{"formula": "rock-salt NaCl", "sg": "Fm-3m", "case": "neutral Cl vacancy, 54-atom cell", "xc": "GGA-PBEsol", "M_tot per cell [μ_B]": 1.001, "maximum site-projected spin moment [μ_B]": 0.012}
{"formula": "(001)-oriented VNb2CN2 surface", "sg": "#139", "case": "20.0 Å thick", "xc": "GGA-PBEsol", "work function Φ [eV]": 3.29}
{"formula": "PtZrSi", "sg": "#62", "xc": "SCAN", "remark": "doubtful: it includes the strain energy of another functional's geometry", "formation energy per atom [eV/atom]": -1.37}
{"formula": "orthorhombic CaCl2", "sg": "Pnnm", "case": "(010) surface, 16.0 Å film", "xc": "HSE06@PBE", "calculated lowest direct bandgap [eV]": 6.911, "measured": "bulk CaCl2 (Pnnm): band gap 10.5 eV (single crystal, XPS and quantum yield)"}
{"formula": "(10-10)-oriented hcp Ni surface", "sg": "#194", "case": "8.6 Å thick", "xc": "EAM (force field)", "surface energy per unit area [J m-2]": 1.83, "measured": "Ni (Fm-3m): mean surface energy 2.3 J/m²"}
{"formula": "Al3Ag", "sg": "#65", "case": "In at the Al position (InAl) (next to 4 Ag and 8 Al), 1 out of 24", "xc": "BLYP", "remark": "doubtful: it includes the strain energy of another functional's geometry", "substitution energy [eV]": 0.72}
{"formula": "Ge3Si", "sg": "R-3m", "case": "neutral Si-on-Ge antisite (site 1 of 3), 72-atom cell, Si-rich", "xc": "SevenNet-0 (machine-learned potential)", "ΔE_f [eV]": 0.00}
{"formula": "Pt4MgAu", "sg": "#6", "xc": "GGA-PBEsol", "lattice parameter a [Å]": 4.804, "lattice parameter b [Å]": 4.631, "c-axis length [Å]": 4.807, "calculated density [g cm⁻³]": 17.96, "avg. NN distance r_NN [Å]": 2.753, "average distance from Mg to its 12 nearest neighbors [Å]": 2.802}
{"formula": "IrCdSr3O6", "sg": "#167", "case": "Fe at the Ir position (FeIr), 1 out of 4", "xc": "r2SCAN meta-GGA", "remark": "doubtful", "DOS near E_F (about ±0.4 eV) [states/eV per atom]": 0.245, "spin polarization ratio near the Fermi energy [%]": -75.52}
{"formula": "Ge", "sg": "P43212", "case": "(001) surface, 8.9 Å film, hydrogen-capped", "xc": "GGA-PBE", "electron affinity χ [eV]": 3.82}
{"formula": "Ga2In2P3As", "sg": "#38", "xc": "PET-OMat-S (machine-learned potential)", "average volume per atom [Å³ per atom]": 24.3}
{"formula": "CuSe2", "sg": "Pnnm", "case": "(100) surface, 5.0 Å film", "xc": "DFT-LDA", "surface energy per unit area [J m-2]": 0.65}
{"formula": "GaAlIn2O6", "sg": "#6", "xc": "HSE06+D3(BJ)-ATM", "remark": "doubtful: it includes the strain energy of another functional's geometry", "mixing energy relative to InAlO3 and InGaO3 in the R3m structure [meV/atom]": 0.184}
{"formula": "FeLiCs4Br8", "sg": "#123", "case": "neutral Cs vacancy defect (VCs), simulation box of 28 atoms", "xc": "WC", "remark": "doubtful: the moment doesn't fit the electron count, so bands are partly filled on this k-mesh", "M_tot per cell [μ_B]": 6.589, "maximum site-projected spin moment [μ_B]": 2.757}
{"formula": "(10-10)-oriented Cd6S3TeSe2 surface", "sg": "#157", "case": "6.5 Å thick", "xc": "GGA-PBE", "calculated band gap [eV]": 1.77}
{"formula": "(11-20)-oriented WC-type ZrTe surface", "case": "3.8 Å thick", "xc": "GGA-PBE", "surface energy per unit area [J m-2]": 0.94}
{"formula": "(111)-oriented L12 FeNi3 surface", "sg": "#221", "case": "4.0 Å thick", "xc": "GGA-PBE", "DOS near E_F (about ±0.2 eV) [states/eV per atom]": 1.083, "maximum site-projected spin moment [μ_B]": 2.860}
{"formula": "GeSi2N4", "sg": "P21/m", "case": "neutral Si-on-Ge antisite, 28-atom cell, from the pure elements", "xc": "r2SCAN meta-GGA", "remark": "doubtful: it includes the strain energy of another functional's geometry", "ΔE_f [eV]": -2.38}
{"formula": "rhombohedral BiFeO3", "sg": "R3c", "case": "neutral Fe vacancy, 40-atom cell", "xc": "optB88-vdW", "M_tot per cell [μ_B]": 2, "maximum site-projected spin moment [μ_B]": 3.631}
{"formula": "InAlSc4N6", "sg": "#8", "xc": "GGA-PBE", "remark": "doubtful: it includes the strain energy of another functional's geometry", "formation energy per atom [eV/atom]": -1.33}
{"formula": "A15 IrNb3", "case": "neutral Nb on the Ir site (NbIr), 32-atom supercell, Nb-rich conditions", "xc": "r2SCAN meta-GGA", "remark": "doubtful", "ΔE_f [eV]": 0.19}
{"formula": "(100)-oriented Al2InPAs2 surface", "sg": "#119", "case": "4.1 Å thick", "xc": "HSE06@PBE", "calculated lowest direct bandgap [eV]": 2.405}
{"formula": "Ga2AlPAs2", "sg": "Imm2", "case": "neutral P vacancy, 30-atom cell, from the pure elements", "xc": "PW91", "remark": "doubtful: it includes the strain energy of another functional's geometry", "ΔE_f [eV]": 3.59}
{"formula": "MoWS4", "sg": "#12", "case": "two-dimensional crystal, 1L nanosheet", "xc": "GGA-PBE", "calculated lowest direct bandgap [eV]": 1.821, "measured": "bulk MoWS4 (alloy, P63/mmc): smallest direct gap 1.92 eV (80 K, reflectance)"}
{"formula": "ThCu2Ge2", "sg": "I4/mmm", "case": "(100) surface, 6.2 Å film", "xc": "GGA-PBEsol", "remark": "doubtful", "DOS near E_F (about ±0.2 eV) [states/eV per atom]": 0.643}
{"formula": "PdNi3Ir4Ge3Si5", "sg": "#6", "xc": "PET-OMat-S (machine-learned potential)", "bulk modulus B_0 [GPa]": 168}
{"formula": "Gd2BiO2", "sg": "I4/mmm", "case": "(101) surface, 11.2 Å film", "xc": "MACE-MPA-0 (machine-learned potential)", "surface energy per unit area [J m-2]": 0.80}
{"formula": "Zr2CSn MAX phase", "case": "neutral C vacancy defect (VC), simulation box of 32 atoms", "xc": "r2SCAN meta-GGA", "DOS near E_F (about ±0.4 eV) [states/eV per atom]": 0.429}
{"formula": "Na6S5O", "sg": "#143", "case": "Li at the Na position (LiNa) (9-fold site), 1 out of 18", "xc": "MACE-MPA-0+D3(BJ) (machine-learned potential)", "substitution energy [eV]": -0.06}
{"formula": "anhydrite (CaSO4)", "sg": "#63", "case": "(100) slab, 10.5 Å thick", "xc": "r2SCAN meta-GGA", "electron affinity χ [eV]": 1.33}
{"formula": "3C-SiC", "sg": "F-43m", "xc": "HSE06@PBE", "calculated band gap [eV]": 2.26, "measured": "band gap 2.39 eV (3C)"}
{"formula": "SnWSe4", "sg": "#74", "xc": "DFT-LDA", "calculated band gap [eV]": 0.00}